DFT results

According to HSE06, Cd2Zn5Te7 (R3m) ((0001) plane strained biaxially by +0.5%) has a calculated VBM–CBM gap of 1.78 eV.

At the HSE06 level, Ag2CdSnSe4 (Fmm2) shows a calculated VBM–CBM gap of 0.74 eV.

According to PBEsol, SrNiSeO6 (P312) (with the lattice vectors of SrNiTeO6) has a calculated VBM–CBM gap of 0.89 eV.

According to HSE06, AgCoI4 (C2) (remark: doubtful: the run may have ended in a false, metastable or unconverged electronic or spin state) has a calculated VBM–CBM gap of 0.00 eV.

At the PBEsol level, AlIn2GaP3Sb (Pm) ((001) plane strained biaxially by -0.8%) shows a calculated VBM–CBM gap of 0.36 eV.

According to HISS, Ru2FeAl (Fm-3m) (+0.8% biaxial strain in the (110) plane) (remark: not the ground state) has a calculated VBM–CBM gap of 0.00 eV.

According to rev-vdW-DF2, HfZrV2Se8 (P2/m) (pressure: 4 GPa) has a calculated VBM–CBM gap of 0.00 eV.

At the PBEsol level, MoNb5Co4Ni2 (Imm2) shows a calculated VBM–CBM gap of 0.00 eV.

At the DD-RSH-CAM level, Al5Sb3Te3 (Pmm2) shows a calculated VBM–CBM gap of 1.44 eV.

According to LDA, CsNaOsO4 (I-4) (+2% uniaxial strain along [001]) has a calculated VBM–CBM gap of 0.85 eV.

At the DSH level, GeClBr (C2/m) (pressure: 4 GPa) shows a calculated VBM–CBM gap of 3.32 eV.

At the HSE06 level, Pb3Ge7 (I-4m2) (on the lattice of Sn3Ge7) shows a calculated VBM–CBM gap of 0.00 eV.

According to ωB97X, AuAgCl6 (P312) (remark: doubtful) has a calculated VBM–CBM gap of 5.59 eV.

At the HSE06 level, Al2PbZrO6 (R3) (R3-ordered, unlike-pair fraction 23%) shows a calculated VBM–CBM gap of 4.12 eV.

At the HSE06 level, ScS2 (C2/m) shows a calculated VBM–CBM gap of 2.40 eV.

At the LDA level, BaCdH4F8 (F222) (with the lattice vectors of SrCdH4F8) shows a calculated VBM–CBM gap of 5.69 eV.

According to r2SCAN0, In4Ga2P3As3 (P3m1) has a calculated VBM–CBM gap of 1.66 eV.

At the PBEsol+DMFT level, NiAu (Pm-3m) shows a calculated VBM–CBM gap of 0.00 eV.

At the evGW0@r2SCAN level, BaK2GeSSe3 (P1) (with the lattice vectors of BaAg2GeSSe3) shows a calculated VBM–CBM gap of 3.21 eV.

According to PBEsol+DMFT, NbCo2 (P63/mmc) (-1% [0001] uniaxial strain) has a calculated VBM–CBM gap of 0.00 eV. In the lab, unstrained NbCo2 (MgCu2 type, Fd-3m) shows a band gap of 0 eV (a metal, no gap).

At the HISS level, Fe6InGaB (P-6) (moments aligned ferromagnetically) shows a calculated VBM–CBM gap of 0.00 eV.

At the vdW-DF-cx level, Ca3PdGa3Ge2 (P-62m) (+3% (0001) biaxial strain, out-of-plane dimension fixed) shows a calculated VBM–CBM gap of 0.00 eV.

At the r2SCAN level, ScAl3BN5 (Cm) shows a calculated VBM–CBM gap of 2.76 eV.

According to PBEsol+SOC, NaSnAs (P63mc) (remark: doubtful: the gap is so narrow that the bands may be crossed or inverted) has a calculated VBM–CBM gap of 0.09 eV. When it is measured, the band gap is 0.65 eV (powder, diffuse reflectance).